{"formula": "SnGe2", "sg": "I-4m2", "case": "(100) surface, 4.2 Å film, hydrogen-capped", "xc": "HSE12+SOC", "theoretical minimum direct band gap [eV]": 2.011}
{"formula": "Ca2CdAsBi", "sg": "Cmc2_1, orthorhombic", "xc": "GW (G0W0@PBEsol)", "theoretical minimum direct band gap [eV]": 0.643}
{"formula": "Ba2CdSb2", "sg": "Cmc2_1, orthorhombic", "case": "(100) facet, 4.9-Å-thick slab", "xc": "DFT-HSE06", "theoretical minimum direct band gap [eV]": 1.649}
{"formula": "SrCaI4", "sg": "P2/m, monoclinic", "case": "atomically thin sheet, 1 layer thick", "xc": "HSE06+D3", "theoretical minimum direct band gap [eV]": 5.154, "orientationally averaged effective hole mass (harmonic average) [m0]": 0.658}
{"formula": "CsRbHCl", "sg": "R3m", "case": "(11-20) surface, 6.8 Å film", "xc": "DFT-HSE06", "theoretical minimum direct band gap [eV]": 3.388}
{"formula": "Rb2MgHF3", "sg": "Immm, orthorhombic", "case": "(100) facet, 6.1-Å-thick slab", "xc": "r2SCAN+rVV10", "theoretical minimum direct band gap [eV]": 4.278}
{"formula": "MgCd2HgTe4", "sg": "R3m, rhombohedral", "xc": "WC", "theoretical minimum direct band gap [eV]": 0.449}
{"formula": "KLiZnO2", "sg": "C2/m, monoclinic", "xc": "DFT-HSE06", "theoretical minimum direct band gap [eV]": 3.898}
{"formula": "Pb2SeTe", "sg": "I4_1/amd, tetragonal", "case": "(100) facet, 15.7-Å-thick slab", "xc": "HISS+SOC", "theoretical minimum direct band gap [eV]": 0.334, "experiment": "bulk PbSe0.5Te0.5 (alloy, Fm-3m): band gap = 0.3 eV (300 K, optical gap)"}
{"formula": "ThP2S6", "sg": "P42/m", "case": "(101) surface, 11.3 Å film", "xc": "DFT-HSE06", "theoretical minimum direct band gap [eV]": 3.074}
{"formula": "silver aluminate", "case": "(100) surface slab, around 11 angstroms thick, outermost silver swapped out for sodium", "xc": "HSE12+SOC", "theoretical minimum direct band gap [eV]": 2.676}
{"formula": "RbLiZnO2", "sg": "I-4m2, tetragonal", "xc": "mBEEF", "theoretical minimum direct band gap [eV]": 3.114}
{"formula": "LiBaInCl6", "sg": "P312, trigonal", "case": "(11-20) facet, 6.6-Å-thick slab", "xc": "HISS", "theoretical minimum direct band gap [eV]": 5.350}
{"formula": "Cd4ZnS4Te", "sg": "Imm2, orthorhombic", "case": "(010) facet, 8.3-Å-thick slab", "xc": "DFT-HSE06", "theoretical minimum direct band gap [eV]": 1.737}
{"formula": "Sr5SnSe6", "sg": "C2/m, monoclinic", "xc": "TM", "theoretical minimum direct band gap [eV]": 2.294}
{"formula": "KCaBiI6", "sg": "P312, trigonal", "xc": "DFT-HSE06", "theoretical minimum direct band gap [eV]": 3.716}
{"formula": "In5Ga3Te2Se6", "sg": "Cm", "case": "sheet, 2 layers", "xc": "HSE12s+SOC", "theoretical minimum direct band gap [eV]": 1.838}
{"formula": "lutetium scandate", "sg": "Pnma, orthorhombic", "xc": "HSE12", "theoretical minimum direct band gap [eV]": 7.116}
{"formula": "Cs2PdH2", "sg": "Pnnm", "xc": "DFT-HSE06", "theoretical minimum direct band gap [eV]": 2.542}
{"formula": "MgZnSe2", "sg": "Pna2_1, orthorhombic", "xc": "DFT-HSE06", "theoretical minimum direct band gap [eV]": 3.033}
{"formula": "calcium hexafluorotitanate", "case": "(001) surface slab, around 8 angstroms thick, outermost fluorine swapped out for bromine", "xc": "HSE12s", "theoretical minimum direct band gap [eV]": 4.170}
{"formula": "Be3N2", "sg": "P63/mmc", "xc": "DFT-HSE06", "theoretical minimum direct band gap [eV]": 6.192, "experiment": "Be3N2 (Ia-3): band gap = 3.8 eV (film, ellipsometry)"}
{"formula": "Cs2ThI6", "sg": "P-3m1", "xc": "DFT-HSE06", "theoretical minimum direct band gap [eV]": 4.068}
{"formula": "arsenopyrite-type rhodium diphosphide", "sg": "P2_1/c, monoclinic", "xc": "HISS", "theoretical minimum direct band gap [eV]": 1.266}